crystal	space group	case	method	remark	result	measured
CaLaNi₂Si₄ (calcium lanthanum nickel silicide)	Amm2	-	optB88-vdW	-	electronic density of states near the Fermi level (within about 0.2 eV) 0.429 states/eV per atom	-
CsCl-type CoSi	Pm-3m	+4.5% shear strain between [001] and [110]	PET-OMat-S (machine-learned potential)	-	minimum optical phonon frequency ω_min at the Γ point (imaginary modes negative) 218.1 cm^-1	-
CdLa₂VO₆ (cadmium lanthanum vanadium oxide)	R-3	-	HSE06	-	density 6.815 g/cm3; mean nearest-neighbour distance 2.047 Å; lattice parameter a 5.809 Å; lattice parameter c 13.44 Å; average Cd-site bond length (6 nearest neighbors) 2.260 Å	-
SrCaZn₂Cl₈ (strontium calcium zinc chloride)	I-4	-	SOGGA	-	formation energy from the elements -1.78 eV per atom	-
Zr₂Ti₃VC₆ (zirconium titanium vanadium carbide)	P4/mmm	-	LDA	-	electronic density of states near the Fermi level (within about 0.4 eV) 0.299 states/eV per atom	-
NbPdGe (niobium palladium germanide)	P6₃mc	-	PBEsol	-	c33 208.6 GPa; c44 60.98 GPa; direction-averaged Drude plasma frequency 2.774 eV; free-carrier plasma energy in the ab plane 2.503 eV; intraband plasma energy for polarisation parallel to the c axis 3.249 eV; ⟨ρλ⟩ (orientational average) 17.70 10⁻¹⁶ Ω m²	-
intermetallic TiNbRu₃Ag	Amm2	-	MACE-MPA-0 (machine-learned potential)	-	minimum optical phonon frequency ω_min at the Γ point (imaginary modes negative) 84.38 cm^-1	-
intermetallic Ta₂CrIr	P4/mmm	at 16 GPa	HSE06	without LO-TO splitting	highest phonon wavenumber at q = 0 (without LO–TO splitting) 318 cm^-1	-
Cd₂HgZnTe₄ (cadmium mercury zinc telluride)	Pmm2	-	PET-OMAD-S (machine-learned potential)	-	formation energy from the elements -0.32 eV per atom	-
Ti₃Se (titanium selenide)	Cmcm	-	PBEsol	-	mean atomic volume 15.8 Å³ per atom	-
LiTiRhPb	F-43m	at 10 GPa	r²SCAN+rVV10	-	theoretical Eg (direct) 1.651 eV	-
AuGaS₂ (gold gallium sulfide)	I-42m	-	HSE06	-	theoretical bandgap energy 2.85 eV	-
1T-PdSe₂	-	+1.5% shear deformation between [0001] and [1-100]	HISS	without LO-TO splitting	highest phonon wavenumber at q = 0 (without LO–TO splitting) 265 cm^-1	unstrained PdSe2 (orthorhombic puckered pentagonal layered, Pbca): highest zone-centre phonon = 271.5 cm⁻¹ (300 K, Raman)
intermetallic Mg₆Pd₂Al	P-3m1	-	HSE06	-	theoretical bandgap energy 0.00 eV	-
Be₄SeO₃	P-43m	-	PBEsol	-	mean atomic volume 9.1 Å³ per atom	-
Rh₃Ag₂Sb (rhodium silver antimonide)	P-3m1	+2.4% biaxial strain parallel to (0001), zero out-of-plane strain	PBEsol	-	minimum optical phonon frequency ω_min at the Γ point (imaginary modes negative) 71.16 cm^-1	-
BeZnTe₂ (beryllium zinc telluride)	Pmn2₁	+1.2% [001] uniaxial strain	HSE06	-	theoretical bandgap energy 2.72 eV	-
C₂SbO₃	C2/m	-	rVV10	doubtful: it relaxed to a cell whose proportions differ from the given one's by over 8%	bulk elastic modulus 42 GPa	-
stannite-type Cu₂CdGeTe₄	-	at 2 GPa	vdW-DF3-opt2	without LO-TO splitting	highest phonon wavenumber at q = 0 (without LO–TO splitting) 228 cm^-1	-
Pb₂MgSnSe₄ (lead magnesium tin selenide)	P2/m	+0.75% [010] uniaxial strain	CHGNet 0.3.0 (machine-learned potential)	-	minimum optical phonon frequency ω_min at the Γ point (imaginary modes negative) 19.03 cm^-1	-
HgRh₂O₄ (mercury rhodium oxide)	Fd-3m	-	r²SCAN+D3(BJ)-ATM	-	theoretical bandgap energy 0.96 eV	-
BaSrCuAs₂ (barium strontium copper arsenide)	Cmc2₁	-	r²SCAN	doubtful: it relaxed to a cell whose proportions differ from the given one's by over 8%	formation energy from the elements -0.97 eV per atom	-
HfS3	P21/m	-1.5% uniaxial strain along [010]	optB88-vdW	-	elastic strain energy 2.248 meV per atom; axial stress under uniaxial loading (tensile positive) -2.363 GPa	-
MgAuZn₂Se₄ (magnesium gold zinc selenide)	I-42m	(001)-plane biaxial strain: -1.2%	r²SCAN	-	minimum optical phonon frequency ω_min at the Γ point (imaginary modes negative) 34.44 cm^-1	-